First-principles data

- BaBeSi<sub>2</sub>Te<sub>6</sub> (P1): DD-r2SCANH with spin-orbit coupling calculated band gap 1.91 eV
- NiTiIrO6 (P312): r2SCAN+U largest atomic moment 1.61 μB, magnetisation 0.00 T, size of the spin polarisation at Fermi level 0.0 %, lead of parallel spins over the best other order -74 meV per magnetic atom
- CsPrCdSe<sub>3</sub> (Cmcm): r2SCAN+rVV10 density 5.26 g/cm³, energy above competing phases -5 meV/atom [experimental value: density 5.318 g/cm³ (orthorhombic, 153 K, calculated from X-ray cell)]
- Pb<sub>2</sub>SnF<sub>6</sub> (Fmm2): r²SCAN density 6.85 g/cm³, cohesive energy 4.05 eV/atom
- UReB3 (P63/mmc): r²SCAN bulk modulus 253 GPa
- SnAsPS (Pmn21): r2SCAN+rVV10 density 4.63 g/cm³, energy above competing phases 48 meV/atom, cohesive energy 3.50 eV/atom
- Eu<sub>2</sub>HCl<sub>4</sub> (R-3m): r²SCAN largest atomic moment 6.91 μB, magnetisation 0.96 T, lead of parallel spins over the best other order 1 meV per magnetic atom
- DyCuGe<sub>2</sub> (Cmcm): r²SCAN (remark: 4f levels left out) calculated band gap 0.00 eV
- GdPt2Cd5 (Immm): PBEsol PBEsol gap of the bands other than f, at the valence in the Hubbard-I limit 0.0 eV
- BeB2 (F-43m): HSE06 calculated band gap 1.50 eV
- SrTaO2N (Ima2): r²SCAN net moment 0.00 μB per atom
- Bi<sub>5</sub>Br<sub>9</sub>F<sub>6</sub> (P3): PBE energy of formation -1.38 eV per atom
- Li2EuAs2 (I4/mmm): r²SCAN density 5.34 g/cm³, energy above competing phases 18 meV/atom, cohesive energy 3.22 eV/atom, states at Fermi level 0.22 per eV per atom
- Li2YScO4 (P4122): r²SCAN volume 11.4 Å³ per atom
- Cu<sub>2</sub>MnGa (P4/nmm): r2SCAN+rVV10 calculated band gap 0.00 eV
- B20 RhSn: PBE shear modulus 55.2 GPa, Young's modulus 146 GPa
- lead pyrosulfate (C2/c): PBE density 3.30 g/cm³, energy above competing phases -8 meV/atom, cohesive energy 4.40 eV/atom
- YHSe (P-6m2): HSE06 net moment 0.00 μB per atom
- Ti<sub>2</sub>FeGa<sub>8</sub> (P4/mmm): r²SCAN energy of formation -0.28 eV per atom
- BaSrMn<sub>3</sub>As<sub>4</sub> (Amm2): r²SCAN density 5.41 g/cm³, energy above competing phases -6 meV/atom, cohesive energy 3.75 eV/atom
- Rb<sub>2</sub>CoO<sub>3</sub> (Cmcm): r²SCAN volume 19.8 Å³ per atom
- manganese(IV) selenite (Pa-3): r²SCAN calculated least direct gap 2.10 eV
- LaPtSn (Imm2): r²SCAN bulk modulus 88 GPa
- Y<sub>3</sub>SbSe<sub>6</sub> (C2/m): r2SCAN+rVV10 calculated band gap 1.42 eV
- Cs<sub>3</sub>Co<sub>2</sub>Fe<sub>3</sub>O<sub>10</sub> (P2<sub>1</sub>2<sub>1</sub>2): r2SCAN+U energy of formation -1.50 eV per atom
- La<sub>4</sub>C<sub>2</sub>I<sub>5</sub> (C2/m): r2SCAN+rVV10 density 5.64 g/cm³, cohesive energy 4.99 eV/atom, states at Fermi level 0.17 per eV per atom
- K2LaNpO6 (I4/m): r²SCAN net moment 0.00 μB per atom
- YB<sub>3</sub>C<sub>3</sub> (R-3c): r²SCAN shear modulus 103 GPa, Young's modulus 256 GPa
- ScZr<sub>2</sub>Br<sub>2</sub>Cl<sub>5</sub> (P1): r2SCAN+rVV10 volume 25.5 Å³ per atom
- manganese metagermanate (C2/c): r²SCAN largest atomic moment 4.17 μB, magnetisation 0.00 T, lead of parallel spins over the best other order -26 meV per magnetic atom [experimental value: ordered moment 4.29 μB (for Mn, 4 K, neutron powder diffraction)]
- UFe4P12 (Im-3): r²SCAN energy of formation -0.55 eV per atom
- CdGa<sub>4</sub>Sb<sub>4</sub>Se (R3m): r2SCAN+rVV10 bulk modulus 55 GPa